r²SCAN+SOC gives V substituting for Mo in W2MoSi6 in C222 (1 in 4) an energy of substitution of -0.31 eV.

LDA predicts that Al substituting for Ge (4-fold site) in Ge3Si3N8 in Imm2 (1 in 6) (remark: doubtful: it includes the strain energy of another functional's geometry) has an energy of substitution of -0.70 eV.

PBE predicts that the (0001) surface of hcp Fe in P63/mmc (7.7 Å film) (remark: doubtful) has a surface energy σ of 2.91 J/m^2. Experiment gives Fe (δ, Im-3m) a mean surface energy of 1.91 J/m² (at melting point, in argon, zero creep).

vdW-DF-C09 predicts that AgCu(001) in #12 (d_slab = 12.9 Å) has an average DOS within approximately ±0.2 eV of the Fermi level of 0.312 states/eV per atom.

HSE06@PBE gives the neutral O self-interstitial in AlSi2TaO8 in #119 (24-atom simulation cell) a calculated largest energy gap near the Fermi level of 5.346 eV and a calculated gap between the highest occupied and lowest unoccupied levels of 5.346 eV.

PBE+D3(BJ) gives an atomically thin sheet of BiSbSeTe2 in #160 (3 ML) a calculated direct band gap of 0.297 eV.

LDA gives Ru3Ni(110) in #36 (d_slab = 9.0 Å) an average DOS within approximately ±0.2 eV of the Fermi level of 1.477 states/eV per atom.

PBEsol predicts that the neutral Au self-interstitial in cuprite-type aurous oxide (24-atom supercell, Au-rich conditions) has a formation energy of 0.97 eV.

SevenNet-l3i5 (machine-learned potential) gives a N substitutional on O (next to 1 Ir and 2 Pt) in IrPtO4 in #65 (substituted fraction x = 1/16) an energy of substitution of 2.52 eV.

PBE gives PdAuSn8 in #5 an average DOS within approximately ±0.4 eV of the Fermi level of 0.427 states/eV per atom.

PBEsol predicts that Mn substituting for Ti in TiTaC2 in P4/mmm (1 in 8) has an energy of substitution of 3.20 eV.

MACE-MPA-0 (machine-learned potential) gives the (010) surface of KEuAu2Al2 in Cm (4.9 Å film) a surface energy σ of 0.39 J/m^2.

PET-OMat-S (machine-learned potential) predicts that the (111) surface of L12 MnNi3 in Pm-3m (8.2 Å film) has a surface energy σ of 2.06 J/m^2.

PET-OMat-S (machine-learned potential) predicts that Ni3In2Bi2(110) in #12 (d_slab = 8.0 Å) has a surface energy σ of 0.77 J/m^2.

WC predicts that rock-salt titanium mononitride(110) (d_slab = 7.4 Å) (remark: doubtful: it includes the strain energy of another functional's geometry) has a surface energy σ of 3.02 J/m^2.

CHGNet 0.3.0+D3(BJ) (machine-learned potential) predicts that an atomically thin sheet of WSSe in #160 (3 ML) has a cleavage energy E_cl of 0.56 J/m^2.

PBEsol predicts that MnFe3Co2Ni10 in #99 (intermediate defect pair) (remark: doubtful: the cells may differ in a second way, such as a distortion that only some of them made, so their differences needn't come from the stated change) has a pair interaction energy (negative = attractive) of -0.124 eV.

PBEsol+D3 predicts that the (110) surface of zinc-blende MgSe in F-43m (12.6 Å film) (remark: doubtful: it includes the strain energy of another functional's geometry) has a surface energy σ of 0.70 J/m^2.

PBEsol predicts that the (11-20) surface of Ge2STe in R3m (6.0 Å film) has an electron affinity (EA) of 4.23 eV.

LDA (VWN) gives CdIn(110) in #129 (d_slab = 4.5 Å) (remark: doubtful: it includes the strain energy of another functional's geometry) a surface energy σ of 0.71 J/m^2.

LDA predicts that Mg3Al2Cd2 in Cm has a calculated bandgap of 0.00 eV.

r²SCAN+rVV10 gives ThCoSi3 in #107 an average DOS within approximately ±0.2 eV of the Fermi level of 0.313 states/eV per atom.

r2SCAN gives ferroelectric lithium metatantalate in #161 a single-crystal elastic constant C44 of 95.57 GPa, a Poisson's ratio (Voigt–Reuss–Hill average) of 0.218, an aggregate compressional wave velocity V_P of 5.880 km s⁻¹, a speed of sound (shear waves, polycrystal) of 3.531 km s⁻¹ and an elastic Debye temperature θ_D of 530.9 K. In experiments on it, the C44 is 96 GPa, the Poisson's ratio is 0.207 (trigonal, 298 K, Hill average of measured adiabatic single-crystal elastic constants), the longitudinal speed of sound is 6.19 km/s (acoustic velocity for backward Brillouin scattering), the transverse speed of sound is 3.514 km/s (trigonal, 298 K, Hill average of single-crystal elastic constants) and the Debye temperature is 527.6 K (trigonal, 298 K, from elastic constants, Hill average of measured adiabatic single-crystal elastic constants).

SCAN predicts that the (010) surface of Na2Zn2S3 in P21/c (7.1 Å film) has a calculated direct band gap of 2.936 eV. Experimentally, bulk Na2Zn2S3 (C2/c) has a band gap of 3.6 eV (powder, diffuse reflectance).

PBEsol gives Al2PAs(11-20) in #160 (d_slab = 15.8 Å) a mean nearest-neighbour distance of 2.379 Å, a distance between the top and bottom atomic planes of the slab of 14.49 Å and a minimum nearest-neighbour distance of 2.324 Å.

PBE+D3 predicts that a slab cut parallel to the (10-10) plane of Mg2ZnO3 (approximately 10 Å thick, {211} in cubic notation, with calcium replacing the outermost magnesium) has an electron affinity (EA) of 2.33 eV.

LDA gives an atomically thin sheet of β-indium(II) selenide (2 ML) an ionization energy of 5.74 eV.

optB88-vdW predicts that a N substitutional on O (site 6 of 6) in WMoO6 in #11 (doped with 8.33% nitrogen) has a total spin moment per cell of 1 μB and a largest on-site spin moment of 0.794 μB.

PBE0@PBE gives MgZnTe2(11-20) in #156 (d_slab = 6.7 Å) an electron affinity (EA) of 2.75 eV.

LDA predicts that cubic tantalum monocarbide has an enthalpy of formation of -0.74 eV per atom. Measurements on TaC (Fm-3m) find a formation enthalpy of -35 kcal/mol (298 K).

PBEsol predicts that In substituting for Cd (site 2 of 3) in Cd5ZnSe6 in R3 (1 in 10) has an energy of substitution of 0.84 eV.

LDA predicts that an atomically thin sheet of GeBi2Te4 in #166 (2 ML) has an ionization energy of 5.05 eV.